Simulation summary

Formula & Symmetry & System & Method & Remark & Result & measured \\
\hline
indium oxide (In₂O₃) & C2/m, No. 12 & uniaxial strain ∥ [100]: -3% & PBE0 & - & calculated min. direct gap 2.966 eV; strain energy per atom 3.300 meV/atom; σ_uniaxial (tensile > 0) -2.800 GPa & In2O3 (Ia-3): optical gap = 3.75 eV (direct, undoped) \\
CsCl-type TiCo & - & (110) biaxial strain, ε_∥ = +3%, ε_⊥ = 0 & PBEsol & without LO-TO splitting & top zone-centre optical mode 216 cm-1 & - \\
Cs₂YbCl₄ & I4/mmm, No. 139 & under biaxial strain of +1.5% in the (001) plane & PBEsol & - & strain energy per atom 2.181 meV/atom; average in-plane stress (tensile positive) 0.741 GPa & - \\
MoWSi₂C₄ & P3m1, No. 156 & - & r2SCAN+SOC & - & mean atomic volume 11.5 Å³ per atom & - \\
MoNbPd4 & Pmmm & - & PBEsol & - & B_0 236 GPa & - \\
SrLaAsS & R3m & +5.4% shear strain between [11-20] and [0001] & vdW-DF-cx & - & calculated min. direct gap 0.865 eV & - \\
VMo₂S₄ & C2/m, No. 12 & - & PBEsol & not the ground state & net magnetization 0.23 μB per atom & - \\
Cu₅Sn & C2, No. 5 & - & r2SCAN+SOC & doubtful: it includes the strain energy of another functional's geometry & formation energy from the elements 0.05 eV per atom & - \\
HfZr₂In₉ & Fmmm, No. 69 & - & HSE06 & - & formation energy from the elements -0.26 eV per atom & - \\
YHfZr2 & P4/mmm & - & r²SCAN & - & density of electronic states g(E) within roughly 0.2 eV on either side of the Fermi level 1.599 states/eV per atom; average electron speed at the Fermi level 3.249 10⁵ m/s; directionally averaged bare plasma frequency 5.047 eV; intraband plasma frequency ω_p (E ∥ ab) 5.167 eV; c-axis unscreened plasma energy 4.797 eV; directionally averaged resistivity–mean free path product 7.797 10⁻¹⁶ Ω m² & - \\
MgCdSc₈Zr₂ & I4/mmm, No. 139 & - & vdW-DF2 & - & formation energy from the elements -0.04 eV per atom & - \\
D022 TaNi₃ & I4/mmm, No. 139 & under biaxial strain of -2.4% in the (001) plane & r²SCAN & - & mean atomic volume 11.7 Å³ per atom & unstrained TaNi3 (I4/mmm): volume = 12.26 Å³/atom (diffraction) \\
CoIn₂ & I4/mcm, No. 140 & - & SevenNet-0 (machine-learned potential) & - & Voigt–Reuss–Hill shear modulus 18.76 GPa; Young's modulus (Voigt–Reuss–Hill average) 50.92 GPa; elastic tensor component C11 97.26 GPa; elastic tensor component C12 52.31 GPa; elastic tensor component C13 44.20 GPa; elastic tensor component C33 69.27 GPa & - \\
Hf₂TiTe₆ & P3̄m1, No. 164 & under biaxial strain of -1% in the (0001) plane & HSE12s+SOC & - & calculated band gap 0.00 eV & - \\
B2 VRu & - & under biaxial strain of +3% in the (110) plane & rev-vdW-DF2 & - & mean atomic volume 13.7 Å³ per atom & unstrained VRu (Pm-3m): volume = 13.37 Å³/atom (diffraction) \\
CsCaAs & P4/nmm, No. 129 & - & r²SCAN & - & average electron effective mass 0.34 m_0 & - \\
CdZn₃Se₂STe & Cm, No. 8 & - & r²SCAN & - & formation energy from the elements -0.75 eV per atom & - \\
SrMg₂Bi₂ & P3̄m1, No. 164 & - & r²SCAN & without LO-TO splitting & top zone-centre optical mode 232 cm-1 & - \\
BaAsF & Cmcm, No. 63 & under biaxial strain of -1% in the (001) plane & r2SCAN+SOC & - & strain energy per atom 1.627 meV/atom; average in-plane stress (tensile positive) -1.089 GPa & - \\
Ba₆Bi₃IBr₂ & C2/m, No. 12 & - & ωB97X & - & calculated min. direct gap 5.080 eV & - \\
Ga₄Sb₃P & P4̄3m, No. 215 & - & LDA & - & mean atomic volume 25.6 Å³ per atom & - \\
Co₃NiSi₂ & P4̄m2, No. 115 & - & r²SCAN & - & mean atomic volume 11.9 Å³ per atom & - \\
CuHg₂AlSe₃S & Cm, No. 8 & - & r²SCAN & - & ρ_calc 6.466 g cm⁻³; mean nearest-neighbour distance 2.409 angstrom; unit-cell edge length a 8.111 angstrom; b 8.167 angstrom; lattice parameter c 7.145 angstrom; conventional unit cell angle β 124.4 deg & - \\
RbBaBi & P4/nmm, No. 129 & - & MGGAC & - & average electron effective mass 0.28 m_0 & - \\